Simulation summary

## CaMgAu₂Si₂ (space group No. 164)
PET-OMat-S (machine-learned potential) results
volume: 19 Å³ per atom

## Co4CuIn3 (space group P4/mmm)
r²SCAN results
volume: 14 Å³ per atom

## A15 V₃Co, +1% biaxial strain in the (110) plane
HISS results
volume: 12 Å³ per atom

## Zn₄Sn₃SiP₈ (space group No. 5)
PET-MAD-S 1.6 (machine-learned potential) results
volume: 22 Å³ per atom

## Ag₂CuPS₄ (space group No. 5)
HSE06 results
volume: 20 Å³ per atom

## Al₃Se₂S (space group No. 12), C2/m order
PBEsol results
volume: 19 Å³ per atom

## Ti₄Mo₃ (space group No. 8), -2% biaxial strain in the (010) plane
EAM (force field) results
volume: 16 Å³ per atom

## TiTa₇ (space group No. 123)
MACE-MPA-0 (machine-learned potential) results
volume: 18 Å³ per atom

## fluorite-type PbO₂
PBEsol results
volume: 13 Å³ per atom
observed: PbO2 (P42/mnm): volume 13.88 Å³/atom (diffraction)

## CsKPdSi₂ (space group No. 187)
LDA results
volume: 38 Å³ per atom

## YIr₂In (space group No. 194), +4.5% uniaxial strain along [1-100]
PBEsol results
volume: 19 Å³ per atom

## Zr₂Ta₂NbCo (space group No. 12), +2% uniaxial strain along [001]
PBEsol results
volume: 18 Å³ per atom

## SiNH₆F (space group No. 160), at 1 GPa
r2SCAN+D3(BJ) results
volume: 9 Å³ per atom

## CsKMoBr₆ (space group No. 216)
r²SCAN results
volume: 33 Å³ per atom

## In3As2Sb (space group Immm), +2% biaxial strain in the (001) plane
HSE06 results
volume: 25 Å³ per atom

## B₂PAs (space group No. 122), +1.6% uniaxial strain along [001]
GFN1-xTB (tight binding) results
volume: 13 Å³ per atom

## LiGeBiSe₃ (space group No. 156), P3m1 order with 33% unlike pairs
BLYP results
volume: 27 Å³ per atom

## tetragonal perovskite SrRuO₃ (space group No. 140), at 3 GPa
r²SCAN results
volume: 12 Å³ per atom
observed: SrRuO3 (Pnma) at ambient pressure: volume 12.08 Å³/atom (diffraction)

## BaBi2O4 (space group R-3m)
HSE06+D3 results
volume: 21 Å³ per atom

## CrPd₉Ag₂ (space group No. 123), no spin
r²SCAN results
volume: 15 Å³ per atom

## Zn₂Sr (space group No. 227)
PET-OMat-S (machine-learned potential) results
volume: 23 Å³ per atom
observed: Zn2Sr (Imma): volume 24.28 Å³/atom (diffraction)

## BiNbO₄ (space group No. 36), -1% uniaxial strain along [010]
PET-OMat-S (machine-learned potential) results
volume: 15 Å³ per atom
observed: unstrained BiNbO4 (P-1): volume 13.55 Å³/atom (diffraction)

## Co₁₃Sn₃ (space group No. 221)
PET-OMat-S (machine-learned potential) results
volume: 13 Å³ per atom

## zinc-blende GaN, -1.6% uniaxial strain along [110]
PET-OMat-S+D3(BJ) (machine-learned potential) results
volume: 11 Å³ per atom
observed: unstrained GaN (P63mc): volume 11.52 Å³/atom (diffraction)

## LaCoSn₆ (space group No. 123), at 0.5 GPa
HSE06 results
volume: 26 Å³ per atom

## 1T-WS₂ (space group No. 164)
rev-vdW-DF2 results
volume: 18 Å³ per atom
observed: WS2 (R3m): volume 17.74 Å³/atom (diffraction)

## Al₅NAs₂Bi₂ (space group No. 160)
r²SCAN results
volume: 24 Å³ per atom

## RbCuMgS₂ (space group No. 67)
r²SCAN results
volume: 24 Å³ per atom

## Ge₂Sn₂STe₃ (space group No. 99)
PET-OMat-S (machine-learned potential) results
volume: 29 Å³ per atom

## HgZn₃STe₃ (space group No. 160), -0.75% biaxial strain in the (0001) plane
PBEsol results
volume: 27 Å³ per atom

## W₃Mo₂Ru₃ (space group No. 6), at 5 GPa
PBEsol results
volume: 15 Å³ per atom

## Na₂ZnSnSe₄ (space group No. 121), I-42m order with 100% unlike pairs
MACE-MPA-0 (machine-learned potential) results
volume: 25 Å³ per atom